Computed values

| Formula | Symmetry | System | Method | Remark | Result | measured |
|---|---|---|---|---|---|---|
| La2SrS2F4 | I4/mmm, no. 139 | - | BLYP | - | energy of formation -3.50 eV per atom | - |
| antifluorite potassium telluride | - | +4.5% uniaxial strain along [001] | PBEsol | - | volume 45.2 Å³ per atom | unstrained K2Te (Fm-3m): volume 45.15 Å³/atom (diffraction) |
| Ca2MgF6 | P-31m, no. 162 | -1.5% uniaxial strain along [0001] | N12-SX | - | calculated smallest direct gap 9.222 eV | - |
| KCsS | R-3m, no. 166 | on the lattice of CsRbS | TASK | - | calculated band gap 4.63 eV | - |
| IrLa2Ca2 | P4/mmm, no. 123 | - | r²SCAN | - | density of states within about 0.4 eV of the Fermi level 0.890 states/eV per atom; highest zone-centre vibration of the computed cell 218.2 cm⁻¹ | - |
| Bi2InSc6S3 | C2/m, no. 12 | on the lattice of Sc6InGa2S3 | MACE-MPA-0 (machine-learned potential) | without LO-TO splitting | top optical phonon 358 cm⁻¹ | - |
| MoPt3Al2 | P4/mmm | on the lattice of MoRu3Al2 | r²SCAN | - | mean distance to the nearest neighbour 2.566 Å; mean distance from the Pt site to its 8 nearest neighbours 2.618 Å | - |
| V2GaC | P63/mmc | +2.4% uniaxial strain along [11-20] | r²SCAN | - | calculated band gap 0.00 eV | - |
| SnAlAg | F-43m, no. 216 | - | HSE06 | - | volume 22.0 Å³ per atom | - |
| ZnY2GeO6 | R-3, no. 148 | - | MS1 | - | mean electron mass 0.48 electron masses | - |
| ordered Zr0.5Ti0.5Te2 | P2/m, no. 10 | -3% uniaxial strain along [001], other dimensions held | rVV10 | doubtful | density of states within about 0.2 eV of the Fermi level 0.383 states/eV per atom | - |
| Sr3GeN3 | R-3, no. 148 | - | PBEsol | - | lowest optical phonon at the zone centre (negative if imaginary) 87.16 cm⁻¹ | - |